Simulation summary

formula & symmetry & case & observed & theory & remark & result \\
\hline
Bi3AlO6 & R3 & - & - & SevenNet-l3i5 (machine-learned potential) & - & softest optical mode frequency at q = 0 (negative if unstable) 72.69 cm^-1 \\
hexagonal aluminium nitride & P6$_3$/mmc & -0.75% strain applied along the [11$\bar{2}$0] axis & - & PET-MAD-S 1.6 (machine-learned potential) & - & softest optical mode frequency at q = 0 (negative if unstable) 199.1 cm^-1 \\
trigonal ScGe$_2$InTe$_5$ & P3m1 & - & - & LDA & doubtful & electronic density of states near the Fermi level (within about 0.2 eV) 0.152 states/eV per atom \\
tetragonal ordered Sn$_{0.25}$Si$_{0.75}$ & P$\bar{4}$m2 & with the lattice vectors of GeSi$_3$ & - & PET-OMAD-S (machine-learned potential) & - & softest optical mode frequency at q = 0 (negative if unstable) 21.28 cm^-1 \\
Zn3SSeTe & P3m1 & +0.75% biaxial strain in the (0001) plane & - & LDA & - & computed E$_g$^dir 0.185 eV \\
orthorhombic ordered Hf$_{0.75}$Zr$_{0.25}$Se$_2$ & Amm2 & - & - & SevenNet-0 (machine-learned potential) & without LO-TO splitting & maximum zone-center phonon frequency (no LO-TO splitting) 189 cm^-1 \\
cubic AuScZn$_2$ & Fm$\bar{3}$m & - & - & PBEsol & - & electronic density of states near the Fermi level (within about 0.2 eV) 0.302 states/eV per atom; mean magnitude of the group velocity on the Fermi surface 6.486 10⁵ m/s \\
monoclinic Sc$_2$InGaS$_6$ & Cm & - & - & SevenNet-l3i5 (machine-learned potential) & without LO-TO splitting & maximum zone-center phonon frequency (no LO-TO splitting) 386 cm^-1 \\
RuCo3Si4 & R3 & +1% biaxial strain in the (0001) plane & - & PBE & - & electronic density of states near the Fermi level (within about 0.2 eV) 0.589 states/eV per atom; DOS spin polarization near E$_F$ -51.40 %; highest spin magnetic moment among all atomic sites 0.290 μ_B; strain energy E$_s$ 2.646 meV/atom; average in-plane stress (σ$_{xx}$ + σ$_{yy}$)/2 (tensile > 0) 3.562 GPa \\
monoclinic MnFe$_2$Co & C2/m & - & - & LDA (VWN) & - & electronic density of states near the Fermi level (within about 0.2 eV) 1.214 states/eV per atom; DOS spin polarization near E$_F$ 33.42 %; highest spin magnetic moment among all atomic sites 2.419 μ_B \\
monoclinic Si$_2$CO$_6$ & C2 & - & - & LDA & - & hole eff. mass (directional harmonic avg.) 2.581 mₑ \\
CoWP & Pnma & +1.2% shear strain between [010] and [001] & - & PBEsol & - & electronic density of states near the Fermi level (within about 0.4 eV) 0.619 states/eV per atom; strain energy E$_s$ 0.672 meV/atom; τ 1.504 GPa \\
Mn3Fe5 & Cmm2 & at 9 GPa & - & PBEsol & - & lattice parameter along the a axis 2.735 Å; cell parameter along the b axis 3.868 Å; cell length c 15.64 Å; volumetric mass density 8.913 g/cc; mean distance to the closest neighbouring atom 2.363 Å; shortest Fe–neighbor distance in the first coordination shell 2.368 Å \\
gallium monoselenide & - & ultrathin sheet, uniaxial strain of -1.5% in the sheet plane, transverse to the shortest primitive vector & - & PBE+D3 & - & CBM depth below vacuum 3.8 eV \\
LaSc2BiO6 & R3 & - & - & PBEsol & - & cell volume per atom 13 Å³ per atom \\
Na3CuO2 & Ibam & -2.4% biaxial strain in the (001) plane, other dimensions held & - & PBEsol & - & mean distance to the closest neighbouring atom 2.078 Å; shortest Cu–neighbor distance in the first coordination shell 1.855 Å; longest Cu–X distance (X = first-shell neighbor) 1.855 Å \\
hexagonal tungsten monocarbide & P6$_3$mc & - & WC (P-6m2): volume = 10.38 Å³/atom (diffraction) & rev-vdW-DF2 & - & cell volume per atom 12 Å³ per atom \\
orthorhombic GeSi$_2$O$_6$ & C222 & -1.2% (001) biaxial strain & - & HSE06@PBE & - & computed electronic band gap 6.5 eV \\
orthorhombic zirconium(IV) telluride & Cmc2$_1$ & - & ZrTe2 (P-3m1): formation enthalpy = -294.1 kJ/mol (powder, 298.15 K, fluorine combustion calorimetry) & LDA & - & heat of formation -0.9 eV per atom \\
BaTiO3 & C2221 & +2.4% biaxial strain in the (001) plane & - & PET-OMAD-S+D3(BJ) (machine-learned potential) & - & strain energy E$_s$ 12.61 meV/atom; average in-plane stress (σ$_{xx}$ + σ$_{yy}$)/2 (tensile > 0) 6.269 GPa \\
monoclinic Ag$_{10}$Cu$_2$Sn$_3$Sb & Pm & under uniaxial strain of +1.6% in the [010] direction, other dimensions fixed & - & PBE & - & computed electronic band gap 0.0 eV \\
monoclinic ordered AlP$_{0.75}$Sb$_{0.25}$ & Cm & - & - & PBEsol & - & cell volume per atom 22 Å³ per atom \\
CuAuSn8 & C222 & - & - & LDA & - & heat of formation -0.1 eV per atom \\
rhombohedral BeZnS$_2$ & R3m & +2% (0001) biaxial strain & - & AM05 & - & cell volume per atom 17 Å³ per atom \\